First-principles data

| Formula | Space group | System | Functional | Remark | Result | observed |
|---|---|---|---|---|---|---|
| Ba₂PtNi₃ | R3̄m | - | MACE-MPA-0 (machine-learned potential) | - | volume 19.8 Å³/atom | - |
| SrPbMo₂O₈ | I4̄ | -0.8% uniaxial strain along [001] | HSE06 | - | volume 14.9 Å³/atom | - |
| NbVI6 | P-31m | +0.75% uniaxial strain along [11-20] | PBEsol+DMFT | - | maximum dynamically screened moment of a d shell in the paramagnetic state 2.852 Bohr magnetons; largest instantaneous d-electron local moment 3.049 Bohr magnetons | - |
| ScPd₃B | Pm3̄m | on the lattice of LaPd3B | LDA (VWN) | - | near-Fermi-level density of states (DOS, window half-width ≈ 0.2 eV) 0.796 states/eV per atom | - |
| Hf₃Ga₂ | P4/mbm | - | LDA | - | near-Fermi-level density of states (DOS, window half-width ≈ 0.2 eV) 0.976 states/eV per atom | - |
| GaAs5 | Cc | at 8 GPa | HSE12s | - | computed VBM–CBM gap 0.00 eV | - |
| purple gold (AuAl₂) | - | - | rMS-RPBEl | - | computed VBM–CBM gap 0.00 eV | band gap 0 eV (a metal, no gap) |
| Ti₂W₂C₃ | R3m | - | MACE-MPA-0 (machine-learned potential) | - | ΔEf -0.46 eV atom⁻¹ | - |
| MgB2GeO6 | R-3 | - | HSE06 | - | computed VBM–CBM gap 6.67 eV | - |
| C₅H₄F₂OS₂ | C2/c | +1.5% biaxial strain in the (100) plane | HSE06+D3 | - | computed minimum vertical band gap 4.537 eV | - |
| Mg₂SiGeO₆ | C2/m | - | PBEsol | - | average electron effective mass 0.35 m0 | - |
| Ba₂MnP₂O₈ | C2/m | -1.6% biaxial strain in the (001) plane | PBEsol | - | volume 15.8 Å³/atom | unstrained Ba2MnP2O8 (P21/c): volume 14.89 Å³/atom (diffraction) |
| CoNi | P-3m1 | - | SCAN | - | near-Fermi-level density of states (DOS, window half-width ≈ 0.2 eV) 0.694 states/eV per atom; Fermi velocity averaged over the Fermi surface 4.147 10⁵ m/s; DOS spin polarization near EF -61.64 %; largest atomic spin magnetic moment 1.834 Bohr magnetons | CoNi (alloy, Fm-3m): ordered moment 1.8 μB (for Co, neutron diffuse scattering) |
| MgZrPdAg | F4̄3m | - | vdW-DF-cx | - | ΔEf -0.41 eV atom⁻¹ | - |
| Si₂H₂Cl₄ | P2₁/c | +1% uniaxial strain along [001] | r2SCAN+rVV10 | doubtful | reciprocal of the direction-averaged inverse hole effective mass 6.675 m0 | - |
| VAu₅As | P4/mmm | - | PBEsol | not the ground state | volume 17.9 Å³/atom | - |
| double perovskite Ba₂MgUO₆ | - | +3% biaxial strain in the (111) plane, other dimensions held | PBEsol+D4 | - | average high-frequency dielectric constant 4.334; isotropically averaged refractive index n(λ → ∞) 2.082; birefringence n∥ − n⊥ relative to the optic axis -0.007 | - |
| SrLi2S2 | I41/amd | - | evGW@r2SCAN | - | computed minimum vertical band gap 5.181 eV | - |
| InGaAl₁₀N₁₀As₂ | P1 | +1% uniaxial strain along [100] | r2SCAN | - | computed VBM–CBM gap 0.00 eV | - |
| ZrVCu2Pb4 | P4mm | - | PBEsol | - | magnetic moment per atom 0.30 μB/atom | - |
| WMn₄Al | F4̄3m | - | MACE-MPA-0 (machine-learned potential) | - | volume 12.3 Å³/atom | - |
| Ba₂Ru₂AsPF₂ | Imma | +1.5% shear strain between [100] and [001] | vdW-DF3-opt2 | - | strain energy 0.551 meV atom⁻¹; shear stress component 0.589 GPa | - |
| Na3AuTe2 | I4132 | +3.6% uniaxial strain along [111] | HSE06 | - | lattice parameter a 11.47 Å; D_calc 4.590 g/cm^3; average nearest-neighbor distance ⟨dNN⟩ 2.891 Å; shortest Na nearest-neighbour distance 3.177 Å; first-shell Na bond distance (max.) 3.649 Å; average transverse strain -0.984 % | - |
| MgSiBi₂ | P4/mmm | - | PET-OMat-S (machine-learned potential) | - | C44 4.41 GPa; Poisson's ratio (Hill) 0.416; vL (polycrystal) 2.899 km s⁻¹; vt (polycrystal) 1.100 km s⁻¹; elastic Debye temperature θD 125.7 K | - |
| CaLiBi | P4/nmm | - | PBEsol | - | ΔEf -0.83 eV atom⁻¹ | - |
| BaPdP2 | Cmcm | - | HSE06 | - | volume 20.9 Å³/atom | - |
| Ca₂SrCuO₄ | Cmmm | - | LDA | - | ΔEf -2.32 eV atom⁻¹ | - |
| CaLiAs | P6̄m2 | - | RPA@r2SCAN | doubtful: it includes the strain energy of another functional's geometry | ΔEf -1.01 eV atom⁻¹ | - |
| CsBiS₂ | R3m | - | r2SCAN | - | computed minimum vertical band gap 1.903 eV | CsBiS2 (β, CsSbS2 type, P21/c): band gap 1.43 eV |
| Ir8Ag | I4/mmm | - | SevenNet-0 (machine-learned potential) | doubtful: it relaxed to a cell whose proportions differ from the given one's by over 8% | ΔEf 0.18 eV atom⁻¹ | - |
| C₂H₈CdI₂N₄Se₂ | P2₁/c | on the lattice of C2H8CdI2N4S2 | r2SCAN+D3(BJ) | - | reciprocal of the direction-averaged inverse hole effective mass 3.116 m0 | - |
| Cu₂SnTe₃ | Imm2 | - | r2SCAN | - | volume 28.7 Å³/atom | - |